First-principles data

rock salt RbI / r2SCAN+D4 / longitudinal velocity of sound: 2.34 km s⁻¹ / shear wave velocity: 1.27 km s⁻¹ / T_Debye: 107 K; vs lab value: longitudinal speed of sound = 2.231 km/s (NaCl structure, polycrystal, derived from elastic constants and density, VRH average), transverse speed of sound = 1.198 km/s (298 K), Debye temperature = 103 K
cubic FeGe / AM05 / longitudinal velocity of sound: 6.09 km s⁻¹ / shear wave velocity: 3.38 km s⁻¹ / T_Debye: 489 K; vs lab value: Debye temperature = 390 K (cubic B20, single crystal, calorimetric, low-temperature specific heat)
A15 Nb₃Ir / r2SCAN+rVV10 / longitudinal velocity of sound: 5.81 km s⁻¹ / shear wave velocity: 3.13 km s⁻¹ / T_Debye: 402 K; vs lab value: Debye temperature = 377 K (A15)
Eu (Im-3m) / PBE+D3 / longitudinal velocity of sound: 2.09 km s⁻¹ / shear wave velocity: 1.21 km s⁻¹ / T_Debye: 109 K; vs lab value: Eu (phase not stated): Debye temperature = 118 K (from elastic constants, value at 0 K)